Q: What does LDA give for bismuth oxide (Bi2O3) (space group P-3m1) (remark: doubtful: it includes the strain energy of another functional's geometry)?
A: The heat of formation is -1.39 eV atom⁻¹.
In the lab, Bi2O3 (monoclinic, P21/c) shows a formation enthalpy of -574 kJ/mol (298 K).

Task: estimate the LDA result for AlScZr (space group P3m1) ((2+2) SL).
Answer: heat of formation -0.37 eV atom⁻¹

Task: estimate the r2SCAN+SOC result for Sn2GaPtBa (space group I4mm) (remark: doubtful: it includes the strain energy of another functional's geometry).
Answer: heat of formation -0.73 eV atom⁻¹

Task: estimate the PBEsol result for Pd2Lu2Li2SiGe (space group R3m) ((1+1) SL).
Answer: heat of formation -0.74 eV atom⁻¹

Task: estimate the r2SCAN result for VGeO2 (space group R-3m).
Answer: heat of formation -1.85 eV atom⁻¹

Task: estimate the PBEsol result for SmInTeSe (space group R3m) (1 + 1 superlattice).
Answer: heat of formation -1.03 eV atom⁻¹

Task: estimate the LDA result for SrSiO3 (space group Pm-3m).
Answer: heat of formation -3.18 eV atom⁻¹
When SrSiO3 (C2/c) is measured, the formation enthalpy is -1633 kJ/mol (298 K, Kubaschewski's thermochemical tables).

Task: estimate the MACE-MPA-0 (machine-learned potential) result for FeMoV3Ti3 (space group R3) ((1+1) SL).
Answer: heat of formation 0.00 eV atom⁻¹

Task: estimate the LAK result for Hf2Mg (space group R-3m) (remark: doubtful: it includes the strain energy of another functional's geometry).
Answer: heat of formation 0.05 eV atom⁻¹

Q: What does MACE-MPA-0 (machine-learned potential) give for AlSc2 (space group P63/mmc)?
A: The heat of formation is -0.35 eV atom⁻¹.

Task: estimate the r2SCAN result for PtIrCaGe2 (space group P4/nmm).
Answer: heat of formation -0.80 eV atom⁻¹

Task: estimate the r2SCAN result for MgCdAt4 (space group P2221) (2 + 2 superlattice).
Answer: heat of formation -1.03 eV atom⁻¹

Task: estimate the OFR2 result for RuFe2Cr (space group I-4m2) (remark: doubtful: it includes the strain energy of another functional's geometry).
Answer: heat of formation 0.16 eV atom⁻¹

Task: estimate the PBEsol result for In4RhPt (space group P4/mmm) ((1+1) SL).
Answer: heat of formation -0.39 eV atom⁻¹

Q: What does SOGGA give for Pd3Pt4Fe (space group I4/mmm)?
A: The heat of formation is -0.11 eV atom⁻¹.

Task: estimate the MACE-MPA-0 (machine-learned potential) result for Ir7Ni4Co (space group Cmmm).
Answer: heat of formation 0.03 eV atom⁻¹

Task: estimate the r2SCAN result for Ir5W (space group Cmmm) (remark: doubtful: it includes the strain energy of another functional's geometry).
Answer: heat of formation -0.23 eV atom⁻¹

Q: What does PET-MAD-S 1.6 (machine-learned potential) give for NbMo2Al (space group P4/mmm)?
A: The heat of formation is -0.10 eV atom⁻¹.

Task: estimate the r2SCAN result for YLiMg2 (space group P4/mmm) ((4+4) SL).
Answer: heat of formation -0.07 eV atom⁻¹

Task: estimate the PBEsol result for sodium niobate (NaNbO3) (space group Pm-3m).
Answer: heat of formation -2.55 eV atom⁻¹
Experiment gives NaNbO3 (Pbcm) a formation enthalpy of -1315.9 kJ/mol (298 K).

Task: estimate the mBEEF result for LaPtGe2 (space group Cmcm) (remark: doubtful: it includes the strain energy of another functional's geometry).
Answer: heat of formation -1.06 eV atom⁻¹

Task: estimate the PET-OMAD-S (machine-learned potential) result for InIrPdCa2 (space group Pmmm) ((1+1) SL).
Answer: heat of formation -0.57 eV atom⁻¹

Task: estimate the PBEsol result for AlInCu2S2TeSe (space group P1) ((2+2) SL).
Answer: heat of formation -0.50 eV atom⁻¹

Q: What does r2SCAN give for Ag2ScAlO4 (space group P2/c) (2 + 2 superlattice)?
A: The heat of formation is -2.31 eV atom⁻¹.